Compound & Symmetry & System & Method & Remark & Result & measured \\
\hline
2H-Si & - & - & rSCAN & - & theoretical band gap 0.61 eV & band gap 1.2 eV (4-layer polytype, optical transmission) \\
SnSiC2 & P3m1 & -0.75% biaxial strain in the (0001) plane & RPBE+D3 & - & strain energy 2.016 meV atom⁻¹; mean biaxial stress (tension positive) -3.095 GPa & - \\
Zr$_{3}$TaC$_{4}$ & No. 187 & - & MACE-MPA-0 (machine-learned potential) & - & c$_{44}$ 122.1 GPa & - \\
Li$_{5}$NaSb$_{2}$ & No. 156 & - & PET-OMat-S+D3(BJ) (machine-learned potential) & - & incompressibility 29 GPa & - \\
rocksalt ScN & No. 225 & -2% (001) biaxial strain & GGA-PBEsol & - & mean density of states in a window of roughly ±0.2 eV centred on E$_{F}$ 0.035 states/eV per atom; strain energy 14.82 meV atom⁻¹; mean biaxial stress (tension positive) -10.90 GPa & - \\
GaLaSrO$_{4}$ & No. 107 & - & r²SCAN+rVV10 & doubtful: it includes the strain energy of another functional's geometry & ΔH$_{f}$ -3.11 eV atom⁻¹ & - \\
Li4ZrS3O & Cmc21 & +1.6% uniaxial strain along [100] & GGA-PBE & - & theoretical E$_{g}$^dir 2.620 eV & - \\
Al$_{4}$AgCoRu$_{2}$ & No. 166 & - & GGA-PBE & - & ΔH$_{f}$ -0.48 eV atom⁻¹ & - \\